With r2SCAN meta-GGA, we obtain for Mg₃V₂O₈ (Cmce) (biaxially strained by +1.5% in the (100) plane) a maximum distance from O to its first-shell neighbors of 1.803 Å and a strain perpendicular to the (100) plane of -0.968 %.

With PET-OMat-S (machine-learned potential), we obtain for TiNb₂MoN₄ (P3m1) a K_0 of 301 GPa.

With r2SCAN meta-GGA, we obtain for Ga2AlAs2P (Cm) a mean high-frequency relative permittivity of 9.478 and a long-wavelength index of refraction (isotropic average) of 3.079.

With HSE06 hybrid DFT, we obtain for InGa2N2As (Imm2) an electronic DOS in a window of about ±0.4 eV centered on the Fermi energy of 0.070 states/eV per atom.

Calculations on Ba₂Ir₂CoRhB₄ (C222) with vdW-DF-cx yield an electronic DOS in a window of about ±0.4 eV centered on the Fermi energy of 0.322 states/eV per atom and an energy relative to the composition-weighted average of BaIrRhB₂ and BaIrCoB₂ in their I4̄m2 forms of 4.141 meV atom⁻¹.

With r2SCAN meta-GGA, we obtain for Li₂BiSbTe₄ (P2/m) an atomic volume of 29.3 Å3/atom.

With PET-OMat-S (machine-learned potential), we obtain for L21 MnPd₂In (under 5 GPa pressure) (remark: without LO-TO splitting) a highest-frequency Γ mode without LO–TO splitting of 190 cm⁻¹.

Calculations on K₂HgF₅ (P4/mmm) with PET-MAD-S 1.6 (machine-learned potential) (remark: without LO-TO splitting) yield a highest-frequency Γ mode without LO–TO splitting of 549 cm⁻¹.

With r2SCAN meta-GGA, we obtain for NbRuCu4 (F-43m) (remark: without LO-TO splitting) a highest-frequency Γ mode without LO–TO splitting of 393 cm⁻¹.

Calculations on NiCuP₂ (P3̄m1) with PET-OMat-S (machine-learned potential) yield an enthalpy of formation of -0.20 eV atom⁻¹.

Calculations on Rb₂ZrCl₂I₄ (C2/m) (biaxially strained by +1% in the (001) plane) with r2SCAN meta-GGA yield an atomic volume of 39.4 Å3/atom.

Calculations on Ba₂CaMgN₈ (C2) with PET-OMat-S (machine-learned potential) yield an elastic-constant Debye temperature T_D of 280.6 K.

With r2SCAN+rVV10, we obtain for Mg4CuAg3Al4 (P2/m) an atomic volume of 17.3 Å3/atom.

With GGA-PBEsol, we obtain for Cd₂Mg₃ZnS₂Se₄ (P1) a mean high-frequency relative permittivity of 5.630 and a long-wavelength index of refraction (isotropic average) of 2.373.

Calculations on RhSn₂ (I4/mcm) (biaxially strained by +1% in the (001) plane) with HSE06 hybrid DFT yield an electronic DOS in a window of about ±0.2 eV centered on the Fermi energy of 0.293 states/eV per atom, a total energy per atom referenced to zero strain of 3.143 meV atom⁻¹ and a mean in-plane normal stress in the tension-positive convention of 2.517 GPa.

Calculations on NaO₃ (P2₁) with r2SCAN+rVV10 yield an enthalpy of formation of -0.55 eV atom⁻¹.

Calculations on alpha-GeTe (strained +5.4% in shear between [112̄0] and [11̄00]) with r2SCAN meta-GGA (remark: without LO-TO splitting) yield a highest-frequency Γ mode without LO–TO splitting of 160 cm⁻¹. In experiments on unstrained GeTe (rhombohedral, R3m), the highest zone-centre phonon is 122 cm⁻¹ (A1 mode, Raman).

With HSE06 hybrid DFT, we obtain for TaNb₄N₅ (Amm2) (lattice parameters set to TaW₄N₅ values) an electronic DOS in a window of about ±0.2 eV centered on the Fermi energy of 0.024 states/eV per atom.

With vdW-DF-cx, we obtain for InNbCu₄ (F4̄3m) (remark: doubtful) an atomic volume of 13.9 Å3/atom.

Calculations on PdTeSe (P2₁/c) (-0.8% [010] uniaxial strain) with v2-sregTM yield an electronic DOS in a window of about ±0.4 eV centered on the Fermi energy of 0.507 states/eV per atom.

With rev-vdW-DF2, we obtain for CuCN (P6mm) an atomic volume of 15.7 Å3/atom.

With HSE06 hybrid DFT, we obtain for Ta₄WC₂N₃ (P3m1) a calculated band gap of 0.00 eV.

Calculations on GaAl2N3 (P-3m1) (+3.6% shear strain between [0001] and [1-100]) with PET-OMAD-S (machine-learned potential) yield a directionally averaged lattice thermal conductivity κ_L at room temperature of 16.02 W/m·K, a lattice thermal conductivity perpendicular to the c axis at room temperature of 16.72 W/m·K, a c-axis phonon thermal conductivity κ_ph at room temperature of 14.61 W/m·K and an average κ_L at room temperature (isotopically pure) of 16.12 W/m·K.

Calculations on Ba2ZnO3 (Immm) with SevenNet-0 (machine-learned potential) yield an atomic volume of 17.7 Å3/atom. Measurements on Ba2ZnO3 (C2/c) find a volume of 17.36 Å³/atom (diffraction).